Computed values

With DFT (r2SCAN), we obtain for LiS (I4/mmm) an average electron effective mass of 0.58 m_e. Calculations on Ni3Se (Cmcm) with MACE-MPA-0 (machine-learned potential) yield a frequency of the lowest Γ-point optical mode (negative values denote imaginary frequencies) of -114.7 cm^-1. With DFT (r2SCAN), we obtain for Al3B3N3SbP2 (P31m) ((0001) in-plane biaxial strain of +0.75%) a cell volume per atom of 12.5 A^3/atom. Calculations on low-temperature monoclinic BaBiO3 (P21/c) ((001) in-plane biaxial strain of +2%) with PET-OMAD-S (machine-learned potential) yield an energy relative to the unstrained structure of 8.275 meV atom⁻¹ and an average in-plane stress (tensile positive) of 3.960 GPa. Calculations on YbNi2Ge2 (I4/mmm) (+3% uniaxial strain along [001], other dimensions held) with SevenNet-0 (machine-learned potential) yield an energy relative to the unstrained structure of 5.475 meV atom⁻¹ and a longitudinal stress in uniaxial tension (+) or compression (−) of 3.511 GPa. Calculations on Mg2HfZrN4 (P2/m) (-1% biaxial strain in the (001) plane) with DFT (r2SCAN) yield a directionally averaged hole effective mass (harmonic mean) of 0.485 m_e, an energy relative to the unstrained structure of 3.402 meV atom⁻¹ and an average in-plane stress (tensile positive) of -4.896 GPa. With DFT-LDA, we obtain for HgS (P63/mmc) a ΔH_f of -0.20 eV atom⁻¹. As measured, HgS (P3121) has a formation enthalpy of -58.2 kJ/mol (298 K, red form). With r2SCAN+D3(BJ), we obtain for C28H14O6 (P21/c) (at 8 GPa) an average electron effective mass of 1.57 m_e. With DFT (r2SCAN), we obtain for FeAg2ZnO4 (P2/m) (up-up-down spin configuration) (remark: doubtful) a relative energy ΔE (FM start = 0) of 80.79 meV per Fe atom. With DFT (PBEsol), we obtain for Ba2Bi2O5 (P21/c) (under 1.5 GPa pressure) an average electron effective mass of 0.57 m_e. With optPBE-vdW, we obtain for Ni3Pt5Si4 (C2) a cell volume per atom of 14.8 A^3/atom. Calculations on NbMo (C2/m) with DFT (PBEsol) yield a density of electronic states g(E) within roughly 0.2 eV on either side of the Fermi level of 0.630 states/eV per atom, a Hill shear modulus of 83.11 GPa, a VRH-averaged elastic modulus E of 222.5 GPa, a Poisson's ratio (Voigt–Reuss–Hill average) of 0.339, a longitudinal sound velocity v_l (polycrystalline) of 5.954 km/s and an aggregate shear-wave velocity V_S of 2.941 km/s. Calculations on Mo3TiS7Te (Pm) with r2SCAN+D3(BJ) yield an avg. NN distance at the Ti site (6 neighbors) of 2.426 Å. Calculations on wurtzite GaP (P63mc) (+1.12% shear strain between [1-100] and [11-20]) with DFT (r2SCAN) yield a directionally averaged hole effective mass (harmonic mean) of 0.295 m_e, an energy relative to the unstrained structure of 0.460 meV atom⁻¹ and a τ_shear of 0.665 GPa. Experiment gives unstrained GaP (sphalerite, F-43m) a hole mass of 0.67 m_e. Calculations on Mg2SbP3 (Cmc21) with hybrid DFT (HSE06) yield a calculated direct band gap of 1.992 eV and a directionally averaged hole effective mass (harmonic mean) of 0.353 m_e. With DFT (r2SCAN), we obtain for In2Se (Pnnm) (under 4 GPa pressure) a cell parameter a of 11.17 Å, a b-axis length of 14.89 Å, a lattice parameter c of 3.727 Å, a mass per unit volume of 6.615 g/cm³, an avg. NN distance r_NN of 2.763 Å and a min. NN distance for In of 2.715 Å. As measured, In2Se (phase not stated) at ambient pressure has a density of 6.17 g/cm³. Calculations on Ta2GaGe (P63/mmc) with PET-OMat-S (machine-learned potential) yield a frequency of the lowest Γ-point optical mode (negative values denote imaginary frequencies) of 80.63 cm^-1. Calculations on PdFe2CoNi (P4mm) with hybrid DFT (HSE06) yield a magnetic moment of 1.87 μB per atom. Calculations on Si3Ge5 (R3m) ((0001) in-plane biaxial strain of +3%) with v2-sregTM yield a calculated direct band gap of 0.173 eV. Calculations on MnBO3 (R-3c) with DFT-LDA yield a ΔH_f of -2.31 eV atom⁻¹. With DFT-LDA, we obtain for MnFe4Al3 (P4/mmm) (remark: doubtful) a B_0 of 220 GPa. Calculations on dolomite (CaMgC2O6) (+1.6% strain applied along the [11-20] axis) with DFT (r2SCAN) yield a cell volume per atom of 10.7 A^3/atom. As measured, unstrained CaMgC2O6 (R-3) has a volume of 10.67 Å³/atom (297 K, diffraction). Calculations on Hf2SnS5Se (P3m1) ((0001) in-plane biaxial strain of -1.5%) with r2SCANh yield a calculated electronic band gap of 1.17 eV. Calculations on Ti2MnRh2CuGa2 (P-4m2) with hybrid DFT (HSE06) yield a calculated electronic band gap of 0.00 eV.